First-principles data

1. Nb1 Ni3 [R-3m]: PET-OMat-S (machine-learned potential) V/N 12 Å^3/atom [experiment: Nb1 Ni3 (Pmmn): volume 12.44 Å³/atom (diffraction)]
2. Au1 B2 Cu1 S4 [P1]: DFT (PBEsol) V/N 16 Å^3/atom
3. As1 Ni2 Sn1 [Pmmn]: MACE-MPA-0 (machine-learned potential) V/N 16 Å^3/atom
4. Cu2 La1 Zn4 [I4/mmm]: r2SCAN meta-GGA V/N 16 Å^3/atom
5. Ba2 Br1 Cl1 Cu1 O2 [Fmm2]: DFT-LDA V/N 20 Å^3/atom
6. Sc2 Se2 Te1 [Immm]: HISS V/N 27 Å^3/atom
7. Au1 Sn1 U1 [P63/mmc]: DFT (PBEsol) V/N 21 Å^3/atom
8. Nb2Te3 [P21/m]: PET-OMAD-S (machine-learned potential) V/N 24 Å^3/atom
9. Nb1 Ta1 Zr1 [Cm]: r2SCAN meta-GGA V/N 20 Å^3/atom
10. Cd2Nb2O7 (cadmium niobate) [C2/m]: SevenNet-0 (machine-learned potential) V/N 16 Å^3/atom [experiment: Cd2Nb2O7 (Fd-3m): volume 12.67 Å³/atom (diffraction)]
11. Ga1 Hf6 Sb2 [P-62m]: PET-MAD-S 1.6 (machine-learned potential) V/N 21 Å^3/atom
12. SmCu2In [Fm-3m]: DFT (PBEsol) (remark: not the ground state) V/N 18 Å^3/atom [experiment: volume 19.07 Å³/atom (diffraction)]
13. Zr2N2O [I4/mmm]: DFT (PBEsol) (remark: doubtful: it relaxed to a cell whose proportions differ from the given one's by over 8%) V/N 18 Å^3/atom
14. Br2 Cl2 Cs2 I2 Ta1 [Fmmm]: HSE06 hybrid DFT V/N 39 Å^3/atom
15. O7 Se1 Zr5 [R3m]: MACE-MPA-0 (machine-learned potential) (remark: doubtful: it relaxed to a cell whose proportions differ from the given one's by over 8%) V/N 14 Å^3/atom
16. Al1 Fe4 Hf5 [P4/mmm]: r2SCAN meta-GGA (remark: doubtful) V/N 16 Å^3/atom
17. CrIr5 [Amm2]: r2SCAN meta-GGA V/N 14 Å^3/atom
18. Co2 Cu1 Ni3 Pt1 [P-1]: DFT (PBEsol) V/N 11 Å^3/atom
19. Ba1 Bi2 Zn2 [I4/mmm]: r2SCAN meta-GGA V/N 28 Å^3/atom
20. ordered Cd0.5Zn0.5Te0.25S0.75 [Cm]: PET-MAD-S 1.6+D3(BJ) (machine-learned potential) V/N 24 Å^3/atom
21. Ti3Mo2Pt [Cmmm]: DFT (PBEsol) V/N 15 Å^3/atom
22. Fe1 Hf2 In1 [P4/mmm]: r2SCAN meta-GGA V/N 18 Å^3/atom
23. Au1 Pt1 Sn2 Sr1 [P4/nmm]: DFT (PBEsol) V/N 24 Å^3/atom
24. B2 YZn [Pm-3m]: r2SCAN meta-GGA V/N 23 Å^3/atom [experiment: volume 22.90 Å³/atom (diffraction)]
25. CaTi2InGa3 [Fmm2]: PET-OMat-S (machine-learned potential) V/N 19 Å^3/atom
26. Ga1 La1 Ni1 [P63/mmc]: PET-OMat-S (machine-learned potential) (remark: doubtful: it relaxed to a cell whose proportions differ from the given one's by over 8%) V/N 21 Å^3/atom [experiment: Ga1 La1 Ni1 (P21/c): volume 20.64 Å³/atom (diffraction)]
27. Pd (palladium): MACE-MPA-0 (machine-learned potential) V/N 16 Å^3/atom [experiment: volume 14.71 Å³/atom (diffraction)]
28. Cu1 Ni1 O2 [I4122]: HSE06 hybrid DFT V/N 10 Å^3/atom
29. Al6 Co5 Ru1 [Cmmm]: DFT (PBEsol) V/N 12 Å^3/atom
30. ordered AlP0.4As0.6 [C2]: PET-MAD-S 1.6 (machine-learned potential) V/N 22 Å^3/atom
31. In1 O8 Sc1 W2 [P-3m1]: DFT (PBEsol) V/N 18 Å^3/atom
32. Ni2 Sn3 [P63/mmc]: PET-OMat-S (machine-learned potential) V/N 19 Å^3/atom